First-principles data

Formula; Space group; System; Theory; Remark; Highest optical phonon frequency at Γ [cm-1]; experimental value
beta-tin Si; -; -; PBE; without LO-TO splitting; 319; Si (diamond cubic, Fd-3m): highest zone-centre phonon = 520.4 cm⁻¹ (Raman spectroscopy)
B2 TiPt; Pm3̄m; at 6 GPa; MEAM (force field); without LO-TO splitting; 276; -
PtInAl; F-43m; +3.6% biaxial strain in the (001) plane, other dimensions held; PET-OMat-S (machine-learned potential); without LO-TO splitting; 182; -
NaBiOTe; P4/nmm; -; SevenNet-l3i5 (machine-learned potential); without LO-TO splitting; 398; -
ordered Ta₀.₅Nb₀.₅N; Imm2; -; PBE; without LO-TO splitting; 580; -
Ta₅WN₆; P3̄1m; -; SevenNet-l3i5 (machine-learned potential); without LO-TO splitting; 658; -
MgSiO₃; C2/m; -; PBE; without LO-TO splitting; 1006; MgSiO3 (R-3): highest zone-centre phonon = 802 cm⁻¹ (powder, 293 K, Raman spectroscopy)
CaBe₂CS; P3m1; ε_biax = +1.2% in the (0001) plane; PBE; without LO-TO splitting; 842; -